DFT results

According to r2SCAN, MnCoGe (P-62m) has a cell volume per atom of 13.1 Å³/atom.
According to r2SCAN, BeCTi (P-6m2, No. 187) has a cell volume per atom of 8.6 Å³/atom.
According to r²SCAN+rVV10, Hg3Li2S4 (Cm, No. 8) has a cell volume per atom of 21.6 Å³/atom.
According to PBEsol, Be3Ir (I4/mmm, No. 139) has a cell volume per atom of 9.5 Å³/atom.
At the PBE level, FNSn2Sr6 (Fm-3m, No. 225) shows a cell volume per atom of 28.9 Å³/atom.
According to r²SCAN+rVV10, CrRbTe2 (P-3m1, No. 164) has a cell volume per atom of 30.6 Å³/atom.
At the r2SCAN level, B2Co2GdNi (Cmmm, No. 65) shows a cell volume per atom of 10.9 Å³/atom.
At the r2SCAN level, Be6Cr6Hf (Immm, No. 71) (no spin) shows a cell volume per atom of 10.6 Å³/atom.
At the r²SCAN+U level, CoIrO6Sr2 (P-1, No. 2) shows a cell volume per atom of 12.3 Å³/atom.
At the r2SCAN level, Co2HgO4 (Fd-3m, No. 227) (no spin) shows a cell volume per atom of 10.6 Å³/atom.
According to r2SCAN, Cu4HoPb (F-43m, No. 216) has a cell volume per atom of 16.1 Å³/atom.
According to r2SCAN, AlBO3 (P6322, No. 182) has a cell volume per atom of 8.1 Å³/atom. In the lab, AlBO3 (R-3c) shows a volume of 7.91 Å³/atom (diffraction).
At the r2SCAN level, InLiS2 (P-4m2, No. 115) shows a cell volume per atom of 22.7 Å³/atom. Measurements on InLiS2 (Pna21) find a volume of 22.43 Å³/atom (diffraction).
According to PBE, B10Ta2Tb3 (C2/m, No. 12) (no spin) has a cell volume per atom of 10.8 Å³/atom.
At the PBEsol level, AgAl5S8 (F-43m, No. 216) shows a cell volume per atom of 18.2 Å³/atom.
According to r²SCAN+rVV10, Cs2BaSrI6 (C2/m) has a cell volume per atom of 48.6 Å³/atom.